We ran GW (G₀W₀@r2SCAN) on LaTm3S6 (space group P21/m) (remark: 4f levels left out) and found that its theoretical bandgap energy is 2.31 eV.

We ran PBE on La4Pt3Ge2Te2 (space group Imm2) and found that its V/N is 26.0 Å³ per atom.

We ran HSE06 on AgBaTeF (space group P4/nmm) and found that its theoretical bandgap energy is 2.52 eV.

We ran r2SCAN on Ti2CrB6 (space group P6/mmm) and found that its net magnetization is 0.22 μB/atom.

We ran r2SCAN on Ca5IrGe2 (space group Fmmm) and found that its formation energy is -0.59 eV per atom.

When HoPtBi (space group F-43m) is calculated with PBE, the formation energy is -1.03 eV per atom.

We ran r2SCAN+rVV10 on Tl2Hg3Ge2Se8 (space group C2) and found that its shear modulus is 11 GPa and its elastic modulus (E) is 28 GPa.

When CrThSe3 (space group Pnma) is calculated with HSE06, the theoretical smallest direct gap is 1.82 eV.

We ran r2SCAN on CrNiPt (space group Imm2) and found that its B_0 is 195 GPa.

We ran r2SCAN+rVV10 on Cs2HgPb (space group I-42m) and found that its formation energy is -0.21 eV per atom.

We ran r2SCAN on Cs2MgSn (space group Cmcm) and found that its formation energy is -0.22 eV per atom.

We ran r2SCAN+rVV10 on Na2AuSb (space group Cmcm) and found that its V/N is 25.1 Å³ per atom. In the lab, it shows a volume of 25.62 Å³/atom (diffraction).

When marcasite iron disulfide (space group Pnnm) (spin-paired calculation) is calculated with r2SCAN, the B_0 is 155 GPa. In the lab, FeS2 (Pnnm) shows a bulk modulus of 146.5 GPa (powder, high-pressure X-ray diffraction).

We ran r2SCAN on Mg2NiH4 (space group P-42m) and found that its V/N is 9.1 Å³ per atom. In the lab, Mg2NiH4 (C2/m) shows a volume of 9.81 Å³/atom (diffraction).

We ran r2SCAN on RbCoCrF6 (space group F-43m) and found that its formation energy is -2.81 eV per atom.

When Mn4GeSb3 (space group P63/mmc) is calculated with r2SCAN, the net magnetization is 1.79 μB/atom.

We ran PBE on LaBi2O4Cl (space group C2/c) and found that its V/N is 19.8 Å³ per atom.

We ran r2SCAN on CaAg4Si2 (space group Cmmm) (spin-paired calculation) and found that its V/N is 18.6 Å³ per atom.

We ran PBEsol+DMFT at 600 K on BaEr2CoO5 (space group Immm) (remark: 4f levels left out) and found that its magnetic-ion contribution to the states at the poorer edge of that gap is 1 %.

We ran HSE06 on BaPb2MgF8 (space group P4mm) and found that its V/N is 15.4 Å³ per atom.

When UPd2Si2 (space group I4/mmm) is calculated with PBE, the ρ_calc is 9.90 g/cm³, the formation energy with respect to competing phases is -43 meV/atom, the E_coh is 5.20 eV per atom and the total DOS at the Fermi energy is 1.37 per eV per atom.

We ran r2SCAN+U on Na5Co7F24 (space group P-1) and found that its maximum magnetic moment on an individual atom is 3.08 Bohr magnetons, its spontaneous magnetization is 0.53 T and its energy gain of the FM state over the most stable alternative spin configuration is -11.9 meV per magnetic atom.

When K2LiAlH6 (space group R-3m) is calculated with HSE06, the theoretical bandgap energy is 3.70 eV.

When HfOsAs (space group Pnma) is calculated with r2SCAN, the ρ_calc is 15.06 g/cm³, the formation energy with respect to competing phases is 145 meV/atom, the E_coh is 6.41 eV per atom and the total DOS at the Fermi energy is 0.41 per eV per atom.

When ScPt4Ga (space group P4/mmm) is calculated with r2SCAN, the net magnetization is 0.00 μB/atom.

When Ba2HgO2I2 (space group C2/m) is calculated with r2SCAN, the formation energy is -2.02 eV per atom.

When titanium(IV) nitride (space group C2/m) is calculated with the RPA on formation and cohesion (on PBEsol's orbitals) (remark: from hcp Ti), the RPA formation energy is -1.39 eV per atom.

We ran r2SCAN+rVV10 on Pb2ScSbO6 (space group R3) and found that its net magnetization is 0.00 μB/atom.

We ran r2SCAN on La2Co2PdP4 (space group P-4m2) (remark: the magnetic order is undecided) and found that its maximum magnetic moment on an individual atom is 0.99 Bohr magnetons, its spontaneous magnetization is 0.00 T, its spin polarization ratio at the Fermi energy (absolute value) is 0.0 % and its energy gain of the FM state over the most stable alternative spin configuration is -2 meV per magnetic atom.

We ran r2SCAN on NdAc (space group P4/mmm) and found that its V/N is 40.2 Å³ per atom.

When SrCaGa3Al (space group P3m1) is calculated with r2SCAN, the formation energy is -0.51 eV per atom.

When YbIn2Se4 (space group Cccm) is calculated with r2SCAN+rVV10, the formation energy is -1.10 eV per atom.